Calculated properties

ordered Ta0.75Nb0.25Ru3 [#229]
functional: HSE06
formation energy: -0.23 eV/atom

Nb2Si3C5 [P3m1]
functional: r²SCAN+D3(BJ)-ATM+SOC
formation energy: -0.04 eV/atom

Au3In3S3SeTe2 [#8]
functional: PBEsol+D3(BJ)
remark: doubtful: it includes the strain energy of another functional's geometry
formation energy: -0.14 eV/atom

Bi2CaCdN2Sr4 [#123]
functional: BEEF-vdW
formation energy: -0.77 eV/atom

Hf4Ni3P8 [P-4m2]
functional: PBEsol
formation energy: -1.00 eV/atom

Li2IrCl6 (lithium hexachloroiridate(IV)) [#148], sheet, 1 layer thick
functional: r2SCAN
remark: doubtful: it includes the strain energy of another functional's geometry
formation energy: -1.27 eV/atom

CCoZr [#189]
functional: LDA
remark: doubtful: it includes the strain energy of another functional's geometry
formation energy: -0.44 eV/atom

AuIn2Ni2 [#127]
functional: HSE06
remark: doubtful: it includes the strain energy of another functional's geometry
formation energy: -0.18 eV/atom

In3Mg2Pd2 [#12]
functional: HSE06
remark: doubtful: it includes the strain energy of another functional's geometry
formation energy: -0.55 eV/atom

La2AuZnSi2 [P-6m2]
functional: r²SCAN+SOC
formation energy: -0.84 eV/atom

Mg3Si2 [#127]
functional: PET-OMAD-S (machine-learned potential)
formation energy: -0.07 eV/atom

C8Mg3Sr [#8]
functional: r²SCAN+D4
remark: doubtful: it includes the strain energy of another functional's geometry
formation energy: 0.21 eV/atom

MgSc2Hf [R-3m]
functional: LDA
remark: doubtful: it includes the strain energy of another functional's geometry
formation energy: 0.04 eV/atom

TiSb [P213]
functional: PBEsol
formation energy: -0.57 eV/atom
lab value: TiSb (P63/mmc): formation enthalpy = -126.6 kJ/mol, or -0.6561 eV/atom (powder, 298 K, high-temperature direct synthesis calorimetry)

Ag3K3Sb2 [#166]
functional: SevenNet-0+D3(BJ) (machine-learned potential)
formation energy: -0.33 eV/atom

Ag2CdSiS4 [Pmn21]
functional: rSCAN
remark: doubtful: it includes the strain energy of another functional's geometry
formation energy: -0.58 eV/atom